[PBEsol] SnGeN₂ (Ima2, #46), ε_biax = +1.5% in the (001) plane, all other strains zero: average nearest-neighbor distance = 1.970 angstrom, shortest bond length from Sn to its first coordination sphere = 2.261 angstrom, longest Sn–neighbour distance in the first coordination sphere = 2.270 angstrom
[Stillinger-Weber (force field)] zinc-blende ZnS (F-43m, #216), uniaxially strained by +2% along [111]: mean atomic volume = 19.9 Å3/atom; vs measured: unstrained ZnS (F-43m): volume = 19.09 Å³/atom (diffraction)
[PBEsol] zinc-blende GeC: mean electronic dielectric constant ε_∞ = 7.955, isotropically averaged refractive index n(λ → ∞) = 2.821, optical birefringence (extraordinary minus ordinary) = 0.000
[r2SCAN] NbW₂Mo (Pmmm, #47), +2.25% [100]/[001] shear strain: density of states within about 0.2 eV of the Fermi energy = 0.393 states/eV per atom, mean carrier speed at the Fermi energy = 7.885 10⁵ m/s, strain energy E_s = 2.401 meV atom⁻¹, shearing stress = 2.112 GPa
[PBE] Nd2Ni12As7 (P-6): mean atomic volume = 14.2 Å3/atom
[r2SCAN] Th₃Si₂ (P4/mbm, #127): mean atomic volume = 25.7 Å3/atom; vs measured: volume = 25.50 Å³/atom (diffraction)
[LDA] MgZnNBr (R3m, #160): m_h* (harmonic average over directions) = 0.664 mₑ
[LDA] Zr3CN (R3c): elastic constant C33 = 362.2 GPa, elastic constant C44 = 109.1 GPa, ν (Hill average) = 0.287, longitudinal wave speed c_L in a polycrystal = 7.040 km/s, polycrystalline transverse sound velocity = 3.845 km/s, Debye characteristic temperature from elastic data = 525.1 K